Computed values

CaAg4Zn2 (I4/mmm) by r²SCAN -> calculated VBM–CBM gap 0.00 eV
CsNa2Bi (Pmmn) by r2SCAN+SOC -> SOC-induced valence-band spin splitting 0.00 meV, linear-in-k valence-band spin-splitting parameter 0.00 eV Å, conduction-electron spin splitting 0.00 meV, coefficient α of the linear-in-k spin splitting in the conduction band 0.00 eV Å
CuTi3S6 (R-3) by r²SCAN -> elastic stiffness C11 167 GPa, elastic stiffness C12 40.1 GPa, elastic stiffness C13 30.9 GPa, elastic stiffness C33 105 GPa, elastic stiffness C44 23.7 GPa, elastic stiffness C14 -0.3 GPa
Rb2Y2NpSe6 (C2/m) by r2SCAN+rVV10 -> Np–Se nearest-neighbor distance 2.83 Å, Y–Se nearest-neighbor distance 2.87 Å, Rb–Se nearest-neighbor distance 3.43 Å
double perovskite NaSm2IrO6 by r²SCAN -> volume 12.6 A^3/atom [expt.: volume 12.66 Å³/atom (294 K, diffraction)]
Zr3CuAl3Si2 (P-62m) by r²SCAN -> Cu–Al nearest-neighbor distance 2.52 Å, Al–Si nearest-neighbor distance 2.58 Å, Zr–Cu nearest-neighbor distance 2.65 Å
FeRh2Cu2 (R-3m) by r²SCAN -> ρλ along the worst axis 11.9 ×10⁻¹⁶ Ω m², degree of spin polarization of the current 42 %
K3OsN3 (Cmcm) by r²SCAN -> energy separation between the two highest valence bands 0.09 eV